Calculated properties

Task: estimate the r²SCAN result for Hg4SeTe3 (space group Cm).
Answer: formation enthalpy -0.19 eV/atom

Q: What does PBEsol give for a two-dimensional crystal of Ge2TeS (remark: doubtful: it includes the strain energy of another functional's geometry)?
A: The mixing enthalpy ΔH_mix with respect to GeS and GeTe in the same 2D structure is 23.80 meV atom⁻¹.

Q: What does PBE0@PBE give for monoclinic zirconia?
A: The calculated band gap Eg is 6.39 eV.
Measurements on it find a band gap of 5.83 eV (monoclinic, direct).

Q: What does PBE give for the (100) surface of monoclinic AlNbO4 (space group C2/m) (17.5 Å film)?
A: The E_surf is 1.37 J m-2.

Task: estimate the PBEsol result for NiRuGe2 (space group P4/mmm, #123).
Answer: volume per atom 13.0 Å³ per atom

Task: estimate the MACE-MPA-0 (machine-learned potential) result for AlGaPSb (space group P222_1, #17).
Answer: Voigt–Reuss–Hill shear modulus 33.29 GPa, Hill-averaged Young's modulus 85.48 GPa, isotropic Poisson ratio (VRH) 0.284, Vickers hardness (empirical model) 5.027 GPa, longitudinal wave speed cL in a polycrystal 5.147 km/s and S-wave velocity of the polycrystalline material 2.828 km/s

Q: What does PBEsol+D3 give for a two-dimensional crystal of In4Se3S (space group C2/m, #12) (layer count 2)?
A: The E_vac − E_CBM is 4.53 eV.

Q: What does WC give for the Ge_Si defect (site 2 of 3) in Si5C (space group I-4m2, #119) (sublattice concentration 1/45) (remark: doubtful: it includes the strain energy of another functional's geometry)?
A: The substitutional energy is 0.20 eV.

Q: What does PET-OMAD-S (machine-learned potential) give for the neutral V_Sn defect in α-tin (32-site supercell, all Δμ = 0 relative to the elemental phases)?
A: The E_f is 1.51 eV.
In experiments on Sn (I41/amd), the vacancy formation energy is 0.5 eV (polycrystal, cast sample, positron annihilation).

Q: What does PBEsol give for the (11-20) surface of Pt2Ni2GeSi (space group P3m1) (3.9 Å film)?
A: The average DOS within approximately ±0.2 eV of the Fermi level is 0.678 states/eV per atom.

Task: estimate the PBE result for the (11-20) Al2PAs surface (space group R3m, #160) (5.9 Å slab).
Answer: VBM depth below vacuum 5.48 eV

Task: estimate the LDA result for the neutral H_i defect in zirconium ditelluride (ZrTe2) (space group P-3m1, #164) (biaxially strained by -0.75% in the (0001) plane, cell of 27 atoms).
Answer: average DOS within approximately ±0.4 eV of the Fermi level 0.353 states/eV per atom

Q: What does PBE give for W3GeSi5 (space group Cm, #8)?
A: The average DOS within approximately ±0.4 eV of the Fermi level is 0.151 states/eV per atom.

Q: What does LDA give for the (100) Ti5ZrN6 surface (space group C2/m, #12) (6.4 Å slab)?
A: The work function φ is 3.47 eV.

Q: What does rev-vdW-DF2 give for a two-dimensional crystal of Al8Te2Se3S3 (space group Cm, #8) (layer count 2) (remark: doubtful)?
A: The E_vac − E_CBM is 4.06 eV.

Q: What does PET-OMat-S+D3(BJ) (machine-learned potential) give for In2AsSb (space group P3m1, #156)?
A: The formation enthalpy is -0.07 eV/atom.

Q: What does PBEsol give for the (010) surface of Fe2Co (space group Fmmm) (4.0 Å film)?
A: The magnetic moment is 2.37 μB per atom.

Task: estimate the r²SCAN result for the In_Ge defect (site 1 of 3) in Ge3Si (space group P-6m2, #187) (sublattice concentration 1/24).
Answer: substitutional energy 0.84 eV

Q: What does PBEsol give for In2Te5 (space group I4/m)?
A: The formation enthalpy is -0.20 eV/atom.
When In2Te5 (phase not stated) is measured, the formation enthalpy is -175.3 kJ/mol (298.15 K).

Q: What does r²SCAN give for the (10-11) CuAl surface (space group R-3m, #166) (9.6 Å slab) (remark: doubtful)?
A: The average DOS within approximately ±0.2 eV of the Fermi level is 0.284 states/eV per atom.

Task: estimate the LDA result for monoclinic germanium phosphide.
Answer: calculated band gap Eg 0.43 eV
Measurements on it find a band gap of 0.9 eV.

Q: What does PBEsol give for Ti2HfCN2 (space group Imm2)?
A: The formation enthalpy is -1.63 eV/atom.

Q: What does PBE give for the (11-20) ZnCdMg2O4 surface (space group R-3m, #166) (7.7 Å slab) (remark: doubtful: it includes the strain energy of another functional's geometry)?
A: The E_surf is 1.52 J m-2.

Q: What does r²SCAN give for Ta2AsP (space group Imm2, #44)?
A: The average DOS within approximately ±0.4 eV of the Fermi level is 0.172 states/eV per atom.